Calculated properties

| Compound | Space group | Method | Remark | Result | experimental value |
|---|---|---|---|---|---|
| SrIn$_{2}$As$_{2}$ | P6$_{3}$/mmc, No. 194 | DFT-LDA | - | unit-cell parameter a 4.184 Å; cell length c 17.740 Å | a = 4.222, c = 18.11 Å (hexagonal EuIn2P2 type, single crystal, 200 K, single-crystal X-ray diffraction) |
| Heusler Co$_{2}$TiSn | Fm-3m, No. 225 | vdW-DF-cx | - | unit-cell parameter a 6.016 Å | a = 6.077 Å |
| mullite-type Bi$_{2}$Fe$_{4}$O$_{9}$ | - | DFT (PBEsol) | - | unit-cell parameter a 7.911 Å; unit cell dimension b 8.434 Å; cell length c 5.928 Å | a = 7.94, b = 8.44, c = 6.01 Å (diffraction, on the paper's own axes) |
| 1T-VCl$_{2}$ | - | r2SCAN+rVV10 | - | unit-cell parameter a 3.543 Å; cell length c 5.820 Å | a = 3.6, c = 5.84 Å (CdI2 type, 298 K) |
| LiNbO3-type LiTaO$_{3}$ | - | HSE06+D3 | - | unit-cell parameter a 5.077 Å; cell length c 13.685 Å | a = 5.148, c = 13.767 Å (single crystal, single-crystal XRD) |
| YFe3 | R-3m | BEEF-vdW | - | unit-cell parameter a 5.165 Å; cell length c 24.488 Å | a = 5.133, c = 24.6 Å (PuNi3 type) |
| ilmenite-type NiTiO$_{3}$ | - | MS2 | - | unit-cell parameter a 5.022 Å; cell length c 13.711 Å | a = 5.037, c = 13.803 Å (diffraction) |
| YNiGe3 | Cmmm | r2SCAN meta-GGA | - | unit-cell parameter a 4.079 Å; unit cell dimension b 21.490 Å; cell length c 4.084 Å | a = 4.054, b = 21.52, c = 4.062 Å (orthorhombic SmNiGe3-type, 300 K, Cmmm setting, powder x-ray diffraction with Si reference, on the paper's own axes) |
| rocksalt YSb | - | HSE06 hybrid DFT | - | unit-cell parameter a 6.192 Å | a = 6.165 Å (diffraction) |
| Cs2KMnF6 | Fm-3m | revPBE+D3 | - | unit-cell parameter a 9.245 Å | a = 9.067 Å (single crystal, single-crystal X-ray diffraction) |
| orthorhombic V$_{2}$C | - | optB88-vdW | - | unit-cell parameter a 4.527 Å; unit cell dimension b 5.747 Å; cell length c 5.028 Å | a = 4.57, b = 5.742, c = 5.026 Å (diffraction, on the paper's own axes) |
| CsCl-type ScAu | - | PBE+D3 | - | unit-cell parameter a 3.358 Å | a = 3.369 Å (experimental lattice constant quoted from earlier work) |
| CrCl$_{2}$ | Pnnm, No. 58 | DFT (PBE) | - | unit-cell parameter a 6.388 Å; unit cell dimension b 7.058 Å; cell length c 3.404 Å | a = 6.621, b = 5.957, c = 3.48 Å (diffraction, on the paper's own axes) |
| Ba$_{3}$Bi$_{2}$TeO$_{9}$ | P-3c1, No. 165 | MS2 | - | unit-cell parameter a 6.199 Å; cell length c 14.793 Å | a = 6.183, c = 14.864 Å (diffraction) |
| orthorhombic I | - | BLYP | it relaxed far from the starting structure | unit-cell parameter a 16.907 Å; unit cell dimension b 4.985 Å; cell length c 10.010 Å | a = 7.159, b = 4.691, c = 9.801 Å (100 K, diffraction, on the paper's own axes) |
| Ru2Si3 | Pbcn | PBE0 | - | unit-cell parameter a 11.008 Å; unit cell dimension b 8.903 Å; cell length c 5.508 Å | a = 10.991, b = 8.905, c = 5.495 Å (diffraction, on the paper's own axes) |
| GaCl$_{3}$ | C2/m, No. 12 | revTPSS | - | unit-cell parameter a 13.745 Å; unit cell dimension b 8.161 Å; cell length c 8.141 Å; β 129.94 ° | - |
| YGa$_{2}$ | P6/mmm, No. 191 | HSE06 hybrid DFT | - | unit-cell parameter a 4.189 Å; cell length c 4.144 Å | a = 4.2, c = 4.1 Å |
| tetragonal CsO$_{2}$ | - | AM05 | - | unit-cell parameter a 4.413 Å; cell length c 7.285 Å | a = 6.29 Å (CaC2 type, larger face-centred tetragonal cell) |
| rocksalt PbS | - | r2SCAN+D4 | - | unit-cell parameter a 5.951 Å | a = 5.936 Å (galena) |
| Ba(IO$_{3}$)$_{2}$·H$_{2}$O | C2/c, No. 15 | DFT (PBE) | - | unit-cell parameter a 13.623 Å; unit cell dimension b 8.248 Å; cell length c 9.115 Å; β 131.78 ° | b = 7.981 Å (single crystal, 295 K, single-crystal X-ray diffraction, on the paper's own axes) |
| TbB$_{4}$ | P4/mbm, No. 127 | vdW-DF2 | - | unit-cell parameter a 7.175 Å; cell length c 4.087 Å | a = 7.12, c = 4.042 Å (diffraction) |
| Gd2O3 | Ia-3 | BEEF-vdW | - | unit-cell parameter a 10.920 Å | a = 10.79 Å |
| PrLuSe$_{3}$ | Cmcm, No. 63 | SCAN | - | unit-cell parameter a 4.028 Å; unit cell dimension b 13.067 Å; cell length c 9.938 Å | a = 4.005, b = 12.996, c = 9.865 Å (193 K, diffraction, on the paper's own axes) |
| tetragonal Na$_{3}$SbS$_{4}$ | - | HSEsol | - | unit-cell parameter a 7.080 Å; cell length c 7.233 Å | a = 7.16, c = 7.291 Å (tetragonal, powder, structural analysis from earlier work) |
| CeB$_{4}$ | P4/mbm, No. 127 | revPBE+D3 | - | unit-cell parameter a 7.094 Å; cell length c 4.032 Å | a = 7.208, c = 4.092 Å (UB4 type) |
| rocksalt RbH | - | PBE+D3 | - | unit-cell parameter a 5.938 Å | a = 6.052 Å (rock-salt) |
| C15 LuRh$_{2}$ | Fd-3m, No. 227 | PBE0 | - | unit-cell parameter a 7.410 Å | a = 7.422 Å (diffraction) |
| ferruccite (NaBF$_{4}$) | - | r2SCAN meta-GGA | - | unit-cell parameter a 6.763 Å; unit cell dimension b 6.060 Å; cell length c 6.755 Å | a = 6.837, b = 6.262, c = 6.792 Å (diffraction, on the paper's own axes) |
| BaNd$_{2}$ZnO$_{5}$ | I4/mcm, No. 140 | r2SCAN+D4 | - | unit-cell parameter a 6.755 Å; cell length c 11.532 Å | a = 6.76, c = 11.546 Å (tetragonal, x-ray powder Rietveld refinement) |
| KH | Fm-3m | optB88-vdW | - | unit-cell parameter a 5.600 Å | a = 5.7 Å (B1) |
| BaCuSF | P4/nmm, No. 129 | revTPSS | - | unit-cell parameter a 4.074 Å; cell length c 9.006 Å | a = 4.123, c = 9.033 Å |